First-principles data

Task: estimate the RPBE result for CaCu5-type ThIr5 (compare: mixture).
Answer: volume V from the Hammer–Hansen–Nørskov functional (RPBE) 18.15 Å3/atom and energy of formation E_f at the RPBE level -0.433 eV per atom
Measurements on it find a volume of 17.51 Å³/atom (diffraction).

Q: What does RPBE give for B1 Cl4 Tl1 (P-1, #2) (compare: structure)?
A: The volume V from the Hammer–Hansen–Nørskov functional (RPBE) is 43.20 Å3/atom and the energy of formation E_f at the RPBE level is -1.031 eV per atom.

Task: estimate the RPBE result for S-phase MgCuAl2 (compare: elements).
Answer: volume V from the Hammer–Hansen–Nørskov functional (RPBE) 17.06 Å3/atom and energy of formation E_f at the RPBE level -0.180 eV per atom
In the lab, it shows a volume of 16.55 Å³/atom (diffraction) and a formation enthalpy of -63.3 kJ/mol.

Task: estimate the RPBE result for Cr5 Lu7 O18 (P21/c, #14) (compare: mixture).
Answer: volume V from the Hammer–Hansen–Nørskov functional (RPBE) 11.59 Å3/atom, energy of formation E_f at the RPBE level -2.670 eV per atom and highest RPBE on-site magnetic moment 2.35 μB

Task: estimate the RPBE result for Ba6Dy3GaO12 (P2/c) (compare: mixture) (remark: 4f levels left out).
Answer: volume V from the Hammer–Hansen–Nørskov functional (RPBE) 17.99 Å3/atom and energy of formation E_f at the RPBE level -2.639 eV per atom

Q: What does RPBE give for Li1 Pt1 (P-6m2, #187) (compare: elements)?
A: The volume V from the Hammer–Hansen–Nørskov functional (RPBE) is 14.30 Å3/atom and the energy of formation E_f at the RPBE level is -0.606 eV per atom.
Experimentally, it has a volume of 13.62 Å³/atom (diffraction).

Task: estimate the RPBE result for Be1 Mn1 O2 (P-4m2, #115) (compare: mixture).
Answer: volume V from the Hammer–Hansen–Nørskov functional (RPBE) 9.63 Å3/atom, energy of formation E_f at the RPBE level -1.872 eV per atom and highest RPBE on-site magnetic moment 3.55 μB

Q: What does RPBE give for ZnSc2Se4 (Fd-3m) (compare: mixture)?
A: The volume V from the Hammer–Hansen–Nørskov functional (RPBE) is 25.09 Å3/atom and the energy of formation E_f at the RPBE level is -1.354 eV per atom.